DFT results

Within DFT-PBEsol, substitutional Ta on the Ca site (Ta_{Ca}) (site 2 of 2) in two-layer pseudowollastonite (calcium metasilicate) (space group C2/c) (1 in 6) (remark: doubtful: two programs disagree under PBEsol) is found to have a highest spin moment of any atom of 1.272 Bohr magnetons.
tetragonal Rb3MnH5 (space group I4/mcm) was studied in DFT-r2SCAN (remark: not the ground state), where its highest spin moment of any atom equals 3.680 Bohr magnetons.
A (001) film of Ba2CuP2O8 (about 13 Å thick, with Se for the outermost O) was studied in DFT-PBEsol, where its highest spin moment of any atom equals 0.423 Bohr magnetons.
orthorhombic PuNiC2 (space group Amm2) was studied in PBEsol+SOC, where its highest spin moment of any atom equals 4.465 Bohr magnetons and its maximum on-site orbital magnetic moment (absolute value) equals 2.397 Bohr magnetons.
an orthorhombic MgVO3(010) slab (space group Cmcm) (5.1 Å film) was studied in DFT-HSE06, where its highest spin moment of any atom equals 0.761 Bohr magnetons.
Within MS0, substitutional In on the W site (In_{W}) in a sheet of ordered W0.5Mo0.5S0.5Se1.5 (1 in 6) is found to have a highest spin moment of any atom of 0.521 Bohr magnetons.
A neutral vacant O site (Va_{O}) (next to 1 Fe) in cubic LiSr4Fe3O12 (space group Im-3m) (40-atom cell) was studied in HSE12s, where its highest spin moment of any atom equals 3.439 Bohr magnetons.
Substitutional Hf on the Sn site (Hf_{Sn}) in NaCl-type tin selenide (3.7% Hf) was studied in TPSSh, where its highest spin moment of any atom equals 0.000 Bohr magnetons.
Within DFT-PBEsol, rhombohedral Cs2Cu3HfF12 (space group R-3m) (remark: not the ground state; doubtful: the moment doesn't fit the electron count, so bands are partly filled on this k-mesh) is found to have a highest spin moment of any atom of 0.368 Bohr magnetons.
Within r2SCAN+rVV10, a neutral vacant Zn site (Va_{Zn}) in a sheet of PbZnTe2 (36-atom cell) is found to have a highest spin moment of any atom of 0.000 Bohr magnetons.
Within HLE17, tetragonal vanadium dioxide (space group I41/amd) is found to have a highest spin moment of any atom of 1.316 Bohr magnetons.
Experiment gives Ba2CoGe2O7 (P-421m) an ordered moment of 2.7 μB (melilite type, orthorhombic Cmm2 description, single crystal, for Co, 4 K, spherical neutron polarimetry). melilite-type Ba2CoGe2O7 was studied in DFT-PBEsol, where its highest spin moment of any atom equals 2.421 Bohr magnetons.
Substitutional W on the Ge site (W_{Ge}) in cubic indium germanate (space group Fd-3m) (1 in 8) was studied in DFT-PBEsol (remark: doubtful: differences from other cells or methods may come from unequal k-meshes, smearings or other settings), where its highest spin moment of any atom equals 0.199 Bohr magnetons.
monoclinic BaV3O8 (space group P21/m) was studied in DFT-PBEsol, where its highest spin moment of any atom equals 0.570 Bohr magnetons.
Within PBEsol+SOC, cubic Ba2TbSbO6 (space group Fm-3m) is found to have a highest spin moment of any atom of 5.724 Bohr magnetons and a maximum on-site orbital magnetic moment (absolute value) of 1.168 Bohr magnetons.
Within r2SCAN+SOC, L12 USn3 (remark: not the ground state; doubtful) is found to have a highest spin moment of any atom of 2.004 Bohr magnetons.
Sc15SnO24 (space group C2) was studied in DFT (LDA), where its highest spin moment of any atom equals 0.578 Bohr magnetons.
A two-dimensional (2D) nanosheet of monoclinic CaMnCl4 (space group P2/m) (2 layers) was studied in DFT (LDA), where its highest spin moment of any atom equals 4.791 Bohr magnetons.
A two-dimensional (2D) nanosheet of trigonal chromium selenide bromide (space group P3m1) (2 layers) was studied in rVV10+SOC, where its highest spin moment of any atom equals 3.019 Bohr magnetons and its maximum on-site orbital magnetic moment (absolute value) equals 0.003 Bohr magnetons.
monoclinic UCu2P2O10 (space group C2/m) was studied in vdW-DF2, where its highest spin moment of any atom equals 0.619 Bohr magnetons.
orthorhombic osmium tetrabromide (space group Cmmm) was studied in rev-vdW-DF2, where its highest spin moment of any atom equals 1.203 Bohr magnetons.
Within mTASK, MnB2SnO6 (space group R-3) is found to have a highest spin moment of any atom of 4.720 Bohr magnetons.
Within DFT-PBEsol, a neutral Br vacancy (site 1 of 2) in FrNbOBr4 (space group C2) (35-atom cell) (remark: doubtful: the result may have an error that comes from the set-up or the analysis) is found to have a highest spin moment of any atom of 0.125 Bohr magnetons.
monoclinic Rb2CuCl2Br2 (space group P21/c) was studied in PBEsol+D3(BJ) (remark: doubtful: the k-mesh, or the interpolation on it, may be too coarse), where its highest spin moment of any atom equals 0.000 Bohr magnetons.
Substitutional Ta on the Sr site (Ta_{Sr}) in cubic double perovskite strontium aluminum niobate (1 in 8) was studied in DFT-HSE06 (remark: doubtful), where its highest spin moment of any atom equals 0.435 Bohr magnetons.
Within DFT-r2SCAN, substitutional N on the O site (N_{O}) (2-fold site) in clinopyroxene NaInGe2O6 (1 in 24) (remark: doubtful: two programs disagree under PBEsol) is found to have a highest spin moment of any atom of 0.672 Bohr magnetons.
Within DFT-HSE06, rhombohedral MnCr2GeSe6 (space group R3) is found to have a highest spin moment of any atom of 4.401 Bohr magnetons.
Within DFT-r2SCAN, CsVS2O8 (space group P-3) is found to have a highest spin moment of any atom of 1.673 Bohr magnetons.
Within DFT-r2SCAN, orthorhombic HfTi2VO8 (space group Immm) is found to have a highest spin moment of any atom of 0.831 Bohr magnetons, an average DOS within approximately ±0.4 eV of the Fermi level of 0.229 states/eV per atom and a spin polarisation in the vicinity of the Fermi level of 99.76 %.
Within DFT-PBEsol, substitutional W on the Re site (W_{Re}) in orthorhombic K4Re2OCl10 (space group Fmmm) (1 in 4) (remark: not the ground state; doubtful: differences from other cells or methods may come from unequal k-meshes, smearings or other settings) is found to have a highest spin moment of any atom of 0.992 Bohr magnetons.
rhombohedral Mg2CrCo3S8 (space group R-3m) was studied in DFT-r2SCAN (remark: not the ground state), where its highest spin moment of any atom equals 2.815 Bohr magnetons.
Within TASK, a two-dimensional (2D) nanosheet of CoC4N2H4Cl2 is found to have a highest spin moment of any atom of 2.719 Bohr magnetons.